Calculations on orthorhombic NbMoB₂ in Amm2, #38 with DFT (PBEsol) yield a minimum optical phonon frequency ω_min at the Γ point (imaginary modes negative) of 212.8 cm⁻¹, an electron-phonon coupling parameter of 0.469 and an electronic mean free path ℓ at 300 K of 7.714 nm.

Calculations on monoclinic BaSrH₃Br in C2/m, #12 with PET-OMat-S (machine-learned potential) yield a mean atomic volume of 20 Å³ per atom.

Calculations on rhombohedral AlTe in R-3m, #166 with PBE0 yield a theoretical E_g^dir of 2.894 eV.

Calculations on monoclinic ordered AlSb₀.₆As₀.₄ in Cm, #8 (+2.25% (001) biaxial strain, out-of-plane dimension fixed) with DFT (PBEsol) (remark: without LO-TO splitting) yield a highest Γ-point phonon frequency of 326 cm⁻¹.

Calculations on orthorhombic Y₂ZrTaAs₂ in Immm, #71 with LAK yield a theoretical E_g of 0.0 eV.

With PET-OMat-S+D3(BJ) (machine-learned potential), we obtain for stannite Cu2CdGeSe4 in I-42m (-0.8% uniaxial strain along [100]) a mean atomic volume of 23 Å³ per atom.

With MACE-MPA-0 (machine-learned potential), we obtain for LaFe2Ge2 in I4/mmm (+1.6% uniaxial strain along [100], other dimensions held) (remark: without LO-TO splitting) a highest Γ-point phonon frequency of 252 cm⁻¹.

With WC, we obtain for monoclinic HfZrS₃Se in Pm, #6 a direction-averaged hole mass m_h (harmonic mean) of 0.307 m0.

With r²SCAN+rVV10, we obtain for orthorhombic GeNb₃C₃Sn in Pmm2, #25 (remark: without LO-TO splitting) a highest Γ-point phonon frequency of 668 cm⁻¹.

Calculations on rhombohedral SrPdCu₂ in R-3m, #166 (fixed SrAgCu₂ cell) with r2SCAN meta-GGA yield an average v_F of 6.834 10⁵ m/s, a directionally averaged bare plasma frequency of 5.599 eV, a Drude ħω_p (ab-plane component) of 6.343 eV, an intraband plasma frequency ω_p (E ∥ c) of 3.684 eV, a direction-averaged ρλ of 13.00 10⁻¹⁶ Ω m² and a basal-plane ρλ of 10.26 10⁻¹⁶ Ω m².

Calculations on cubic LuAg₂In in Fm-3m, #225 with HSE06 hybrid DFT yield an electronic density of states near the Fermi level (within about 0.2 eV) of 0.257 states/eV per atom and an average v_F of 9.493 10⁵ m/s.

With r²SCAN0, we obtain for wurtzite InP in P6₃mc, #186 (-0.75% uniaxial deformation along [1-100]) a theoretical E_g^dir of 2.436 eV, an E(ε) − E(0) of 0.459 meV/atom and a uniaxial stress (tension positive) of -0.765 GPa. In experiments on InP (P63mc), the band gap is 1.42 eV (nanostructure, 300 K, photoluminescence).

With PET-OMAD-S+D3(BJ) (machine-learned potential), we obtain for orthorhombic ordered KBr₀.₂₅Cl₀.₇₅ in Imm2, #44 a maximum zone-centre phonon frequency ω_max of the modelled cell of 173.8 cm⁻¹ and an energy of mixing ΔE_mix (reference states: KCl and KBr, both in space group P63/mmc) of 3.313 meV/atom.

With PET-OMAD-S (machine-learned potential), we obtain for B1 MgO (+0.8% uniaxial deformation along [110]) a mean atomic volume of 9 Å³ per atom. As measured, unstrained MgO (Fm-3m) has a volume of 9.44 Å³/atom (diffraction).

With rVV10, we obtain for cubic perovskite SrFeO₃ (biaxial ε_∥ = +3%, (110) plane) a theoretical E_g of 0.0 eV. As measured, SrFeO3 (Pm-3m) has a band gap of 0.0 eV (film, ellipsometry).

With HSE06 hybrid DFT, we obtain for tetragonal TiNb₂Cr in P4/mmm, #123 (fixed TiV₂Cr cell) a minimum optical phonon frequency ω_min at the Γ point (imaginary modes negative) of 156.5 cm⁻¹.

Calculations on tetragonal Cs₂GeF₂Cl₄ in I4/mmm, #139 (at p = 3 GPa) with r²SCAN+D3(BJ) yield a static dielectric constant ε_0 of 5.

Calculations on Cu3TiS2Te2 in Cmm2 with DFT-LDA (remark: doubtful: it includes the strain energy of another functional's geometry) yield a formation energy of -0.5 eV/atom.

Calculations on Hg4S3Se in Cm with PET-OMat-S (machine-learned potential) (remark: without LO-TO splitting) yield a highest Γ-point phonon frequency of 255 cm⁻¹.

With HSE06 hybrid DFT, we obtain for KGaO2 in Pna21 (on the lattice of KAlO2) a theoretical E_g^dir of 5.196 eV.

With DFT (PBEsol), we obtain for Ca2P in Pnnm a formation energy of -0.9 eV/atom.

Calculations on tetragonal BaMgAsF in P4/nmm, #129 with r2SCAN meta-GGA yield a static dielectric constant ε_0 of 14.

With DFT (PBEsol), we obtain for LiNa3I4 in I-42m a B_0 of 12 GPa.

Calculations on trigonal NaLiBe₂As₂ in P-3m1, #164 with RPA@r²SCAN (remark: doubtful: it includes the strain energy of another functional's geometry) yield a formation energy of -0.6 eV/atom.

Calculations on monoclinic K₂Au₂I₃Cl in Cm, #8 with DFT (PBEsol) yield a direction-averaged hole mass m_h (harmonic mean) of 1.425 m0, a maximum zone-centre phonon frequency ω_max of the modelled cell of 318.1 cm⁻¹ and an energy of mixing ΔE_mix (reference states: KAuCl₂ and KAuI₂, both in space group R-3m) of 6.168 meV/atom.

Calculations on monoclinic Ba₂CuAgCd₂S₅ in Cm, #8 (biaxial ε_∥ = +2.25%, (001) plane) with evGW0@PBEsol yield a theoretical E_g of 1.7 eV.

Calculations on spinel Ni₂GeO₄ (biaxial ε_∥ = +1%, (001) plane) with PBEsol0 yield a maximum site-projected spin moment of 1.726 Bohr magnetons, an E(ε) − E(0) of 2.039 meV/atom and a mean in-plane stress (negative in compression) of 3.335 GPa. Experimentally, unstrained Ni2GeO4 (spinel, Fd-3m) has an ordered moment of 2.2 μB (for Ni, neutron diffraction).

With WC, we obtain for monoclinic KBiO₂ in C2/c, #15 (remark: doubtful: it includes the strain energy of another functional's geometry) a formation energy of -1.4 eV/atom.

Calculations on In5As4Sb in R3m with r2SCAN meta-GGA yield a cell length a of 4.383 Å, a c lattice constant of 53.74 Å, a calculated density of 5.546 g/cm^3 and a mean nearest-neighbour (NN) spacing of 2.660 Å.

Calculations on 8H-SiC in P63mc (-1.5% uniaxial strain along [0001]) with r2SCAN meta-GGA yield a mean transverse normal strain of 0.129 %.

With DFT (PBEsol), we obtain for tetragonal K₂RuClBr₅ in I4mm, #107 a formation energy of -1.1 eV/atom.

Calculations on monoclinic Cd₃Cu₂ZnO₆ in C2, #5 with MACE-MPA-0 (machine-learned potential) (remark: without LO-TO splitting) yield a highest Γ-point phonon frequency of 541 cm⁻¹.